formula	symmetry	system	expt.	functional	remark	average volume per atom [Å3/atom]
rhombohedral Pb4GeSe3Te2	R-3m	-	-	PBE0	-	29.8
MoNiAg2Al6	Amm2	-2% uniaxial strain along [100]	-	DFT (PBEsol)	-	14.7
monoclinic TaMo3Se6Te2	Cm	ε_[100] = -2%, uniaxial	-	rVV10	-	22.7
Pb4CdTe5	C2/m	-	-	PET-OMat-S (machine-learned potential)	-	34.1
orthorhombic LaLu2TaO7	Cmcm	-	-	DFT (PBEsol)	-	13.2
C8H12S4	P-1	at 4.5 GPa	-	HSE06+D3	-	9.0
Li2MgI4	Cmmm	-	-	r2SCAN meta-GGA	-	30.8
orthorhombic Sc4SiSe2S	Fmmm	-	-	DFT (PBEsol)	-	19.0
Sn2HfGe3Se12	P1	-	-	MACE-MPA-0 (machine-learned potential)	-	30.3
Ca2Zn3S3Te2	R3m	-	-	DFT (PBEsol)	-	27.2
pyrochlore Bi2Sn2O7	Fd-3m	+1% biaxial strain in the (110) plane	-	r2SCAN meta-GGA	-	13.8
tetragonal Hf2Co3NiSi4	P-4m2	-	-	r2SCAN meta-GGA	doubtful	13.2
tetragonal Sc2RuAu	P4/mmm	-	-	DFT (PBEsol)	-	17.3
A15 trivanadium silicide	-	ε_[111] = +0.75%, uniaxial	unstrained V3Si (Pm-3n): volume 13.30 Å³/atom (diffraction)	DFT (PBEsol)	-	12.6
rhombohedral Mg3ZnO4	R-3m	-	-	DFT (PBEsol)	-	9.4
tetragonal PuAl	P4/mmm	-	-	r2SCAN meta-GGA	-	21.8
rhombohedral Na4ZnP2	R-3m	-	-	HSE06 hybrid DFT	-	25.1
monoclinic LiH4PCO3	P2_1/c	ε_[010] = +1.2%, uniaxial	unstrained LiH4PCO3 (P21/c): volume 9.95 Å³/atom (85 K, diffraction)	r2SCAN+D3(BJ)-ATM	-	9.7
tetragonal NaBe4As3	P4/mmm	-	-	r2SCAN meta-GGA	-	16.4
cubic ZnIr2Ge	Fm-3m	-	-	DFT (PBEsol)	-	13.7
tetragonal Mg5Lu	P4/mmm	-	-	r2SCAN meta-GGA	-	23.4
rhombohedral Ge3Bi2Te6	R3m	ε_[11-20] = +0.75%, uniaxial	unstrained Ge3Bi2Te6 (R3m): volume 28.37 Å³/atom (diffraction)	rVV10	-	32.5
triclinic C4Cl4S3	P-1	at p = 3 GPa	C4Cl4S3 (P-1) at ambient pressure: volume 21.18 Å³/atom (180 K, diffraction)	r2SCAN+D3(BJ)	-	17.7
triclinic C18H10Cl2O2Te2	P-1	-	-	r2SCAN+D3(BJ)-ATM	-	12.2